When Ti3CrAl2C2 [P3m1] is calculated with SevenNet-0 (machine-learned potential), the single-crystal elastic constant C44 is 57.91 GPa, the νH is 0.324, the vL (polycrystal) is 7.338 km s⁻¹, the polycrystalline shear wave velocity is 3.742 km s⁻¹ and the elastic Debye temperature θD is 528.3 K.
When PtMo₂Se₄Te₂ [P3m1] is calculated with HSE06 (remark: doubtful: it includes the strain energy of another functional's geometry), the formation energy is -0.31 eV per atom.
When BaAl₂HfO₆ [P4/mmm] is calculated with r2SCAN, the directional harmonic mean hole mass ⟨1/mh*⟩⁻¹ is 2.012 m₀.
We ran r2SCAN+D3(BJ) on C₁₀H₈Br₂Cl₂Sb₂Pt [P1̄] and found that its unit cell dimension a is 3.952 Å, its cell parameter along the b axis is 8.615 Å, its cell parameter along the c axis is 10.74 Å, its crystallographic density Dx is 3.647 g/cm³ and its mean nearest-neighbour distance is 1.400 Å.
When Ba₂GeTe₃ [P3̄m1] is calculated with r2SCAN, the incompressibility is 38 GPa.
When Y4PtAl3 [Pmm2] (-1.5% biaxial strain in the (010) plane) is calculated with LDA, the electronic DOS in a window of about ±0.2 eV centered on the Fermi energy is 0.869 states/eV per atom.
We ran r2SCAN+rVV10 on Mg2HfZrRh2Ga2 [P-4m2] (P-4m2 order with 33% unlike pairs) and found that its electronic DOS in a window of about ±0.4 eV centered on the Fermi energy is 0.387 states/eV per atom.
We ran SevenNet-0+D3(BJ) (machine-learned potential) on ordered ZnS₀.₅Se₀.₂₅Te₀.₂₅ [P3m1] (-2% uniaxial strain along [0001]) and found that its cell volume per atom is 22.2 A^3/atom.
We ran vdW-DF-cx on Sr₄Ti₄O₁₁ [Amm2] and found that its electronic DOS in a window of about ±0.4 eV centered on the Fermi energy is 0.272 states/eV per atom, its spin polarisation near the Fermi level is 18.33 % and its largest on-site spin moment is 0.455 μB.
We ran HSE06 on Pt6GaSn [Fm-3m] (at 3 GPa) and found that its electronic DOS in a window of about ±0.2 eV centered on the Fermi energy is 0.356 states/eV per atom.
When FeCo2Ni [I-4m2] is calculated with r2SCAN, the single-crystal elastic constant C12 is 169.2 GPa, the single-crystal elastic constant C13 is 191.8 GPa, the single-crystal elastic constant C33 is 255.8 GPa, the single-crystal elastic constant C44 is 142.3 GPa, the largest on-site spin moment is 2.949 μB and the orbital part of the moment on the most strongly magnetic element is 0.053 μB.
We ran PBEsol on CsAcSe₂ [P6₃/mmc] (on the lattice of CsAcTe2) and found that its arithmetic mean of the Voigt and Reuss shear moduli is 9.52 GPa, its modulus of elasticity (Hill average) is 22.71 GPa, its single-crystal elastic constant C11 is 36.74 GPa, its single-crystal elastic constant C12 is 6.61 GPa and its single-crystal elastic constant C13 is 0.65 GPa.
When SnHg4S2Te3 [I4mm] is calculated with r2SCAN, the theoretical band gap is 0.00 eV.
We ran MVS on Hf2AuAs4 [P-4m2] (on the lattice of Hf2CuAs4) and found that its electronic DOS in a window of about ±0.2 eV centered on the Fermi energy is 0.154 states/eV per atom.
We ran r2SCAN on BiTeSe₃ [P2₁/m] (at 6 GPa) and found that its optical reflectance for 589 nm light is 52.55 %, its n(589 nm) is 4.614, its optical extinction coefficient at a wavelength of 589 nm is 2.717, its n(193 nm) is 0.910 and its optical extinction coefficient at a wavelength of 193 nm is 1.679.
We ran PET-OMAD-S (machine-learned potential) on SnZnSe₂ [P4/mmm] and found that its incompressibility is 62 GPa.
When Y2Ir6Al3B [P-6m2] is calculated with mTASK, the electronic DOS in a window of about ±0.4 eV centered on the Fermi energy is 0.418 states/eV per atom.
We ran HSE06+D3(BJ) on ordered TiS₀.₂Se₁.₈ [P3m1] (on the lattice of Hf5SSe9) and found that its theoretical band gap is 0.70 eV.
When SrPdNiZn₅ [Imm2] is calculated with PET-OMat-S (machine-learned potential), the cell volume per atom is 18.4 A^3/atom.
We ran PBEsol on SrHgGeSe₄ [Ama2] and found that its cell volume per atom is 27.4 A^3/atom. Experimentally, SrHgGeSe4 (Ama2) has a volume of 27.61 Å³/atom (293 K, diffraction).
When Pd₅Ge [Cmme] is calculated with PBEsol, the formation energy is -0.28 eV per atom.
We ran HISS on ordered Ga₂S₀.₅Te₂.₅ [C2/m] and found that its electronic DOS in a window of about ±0.2 eV centered on the Fermi energy is 0.301 states/eV per atom.
We ran OFR2 on CoPdO₃ [R3] (R3 order with 62% unlike pairs) (remark: doubtful: it includes the strain energy of another functional's geometry) and found that its total energy with respect to the R3̄-ordered phase is 24.77 meV/atom.
We ran rMS-RPBEl on CaCuAs [P6̄2m] and found that its cell volume per atom is 19.3 A^3/atom.
We ran PBEsol on GeSi₈C [R3m] (-4.5% uniaxial strain along [11-20]) and found that its cell volume per atom is 17.9 A^3/atom.
When ordered HgTl₂Se₀.₅S₀.₅ [P2/m] is calculated with SG4, the theoretical band gap is 0.00 eV.
When K₂TaBr₆ [Fm3̄m] (+0.75% biaxial strain in the (001) plane) is calculated with PBEsol, the theoretical band gap is 0.00 eV.
We ran r2SCAN+D3(BJ) on 3R-TaS2 [R3m] (+1% uniaxial strain along [1-100]) and found that its cell volume per atom is 19.5 A^3/atom. Experiment gives unstrained TaS2 (Fmm2) a volume of 35.06 Å³/atom (diffraction).
When IrRh7 [Fm-3m] is calculated with SCAN (remark: doubtful: it includes the strain energy of another functional's geometry), the formation energy is 0.00 eV per atom.
We ran r2SCAN on CoCuAg [I4mm] (at 8 GPa) and found that its cell volume per atom is 12.7 A^3/atom.
We ran AM05 on ordered Mo₀.₅W₀.₅RuNi₂Si₅ [C2] and found that its theoretical band gap is 0.00 eV.
When LiFeCrF6 [C2/c] is calculated with PBE+U, the net spin moment is 0.11 μB per atom.